Simulation summary

Compound & Space group & Case & Method & Remark & Total magnetic moment per atom [μB/atom] & experiment \\
\hline
NiCo6In & P4/mmm & - & r2SCAN meta-GGA & - & 1.44 & - \\
Re3FePdNi3 & P4mm, #99 & - & SCAN+rVV10 & - & 0.51 & - \\
RuMn & P4/mmm, #123 & - & HSE06 hybrid DFT & doubtful: it relaxed to a cell whose proportions differ from the given one's by over 8% & 0.69 & - \\
C15 ZrFe2 & - & - & r2SCAN+rVV10 & - & 1.11 & saturation moment per atom = 1.07 μB (C15) \\
Mg2CuAs2O8 & P-1 & - & HSE06 hybrid DFT & - & 0.08 & - \\
ScFeC2 & Amm2 & - & r2SCAN+SOC & - & 0.35 & - \\
Al5CoPd3Pt & Pmm2, #25 & - & r2SCAN meta-GGA & - & 0.09 & - \\
ZrNi4Sb & F-43m, #216 & - & HSE03 & - & 0.20 & - \\
SrV3Mn4O12 & R-3, #148 & - & PBE+U & - & 1.05 & - \\
KTmO2 & R-3m, #166 & - & HSE06 hybrid DFT & - & 0.50 & - \\
C10H14N4NiO10 & P-1, #2 & under an applied pressure of 6 GPa & PBEsol+SOC & - & 0.05 & - \\
MnFe7 & I4/mmm, #139 & sheared by +5.4% between the [100] and [001] axes & DFT (PBEsol) & - & 1.96 & - \\
Mg2HgMnTe4 & P3m1, #156 & - & HSE06 hybrid DFT & not the ground state & 0.62 & - \\
MnTe2 & R-3m & - & HSE06 hybrid DFT & - & 1.04 & - \\
TiMnSe4 & C2/m, #12 & - & HSE06 hybrid DFT & - & 0.51 & - \\
VFeRhPt & Pmmm, #47 & under an applied pressure of 12 GPa & DFT (PBEsol) & doubtful & 0.40 & - \\
Mn13Co2 & C2/m, #12 & under an applied pressure of 5 GPa & r2SCAN meta-GGA & doubtful & 0.12 & - \\
RbMgCrCl6 & P312, #149 & AFM, alternating (10-11) planes & HSE06 hybrid DFT & - & 0.00 & - \\
MnBeSe2 & I-42d, #122 & - & CAM-B3LYP & not the ground state & 1.25 & - \\
C16H24F4CuN2 & C2, #5 & - & TPSSh & - & 0.02 & - \\
NiCo2Ir2ZnGa2 & P4mm, #99 & - & HISS & - & 0.48 & - \\
VFeCoPd & Pmmm, #47 & - & r2SCAN meta-GGA & doubtful & 0.45 & - \\
SiMnSe4 & C2/m, #12 & - & r2SCAN+rVV10 & - & 0.49 & - \\
ScCr2Si2 & I4/mmm, #139 & - & TASK & not the ground state; doubtful & 1.18 & - \\
Ba3SrRh2O9 & P-3m1, #164 & under an applied pressure of 6 GPa & DFT (PBEsol) & - & 0.27 & - \\
CoAuCu4 & Pmmm, #47 & - & DFT-LDA & - & 0.23 & - \\
FeSeSN3Cl2 & P-1, #2 & - & r2SCANh & - & 0.38 & - \\
MnAu4Mg3 & I4/mmm & +0.75% biaxial strain in the (001) plane & r2SCAN meta-GGA & - & 0.54 & - \\
LaFeSn2 & Cmcm, #63 & - & DFT (PBEsol) & - & 0.37 & - \\
Ruddlesden–Popper Sr3Ru2O7 & I4/mmm, #139 & ε_biax = -2% in the (110) plane & r2SCAN meta-GGA & - & 0.34 & - \\
VMo2O8 & P-3m1, #164 & - & rev-vdW-DF2 & - & 0.09 & - \\
UAuSb2 & P4/nmm, #129 & ε_biax = +2% in the (001) plane & r2SCAN meta-GGA & - & 0.00 & unstrained UAuSb2 (P4/nmm): saturation moment per atom = 0.2 μB (1.9 K, spontaneous magnetization) \\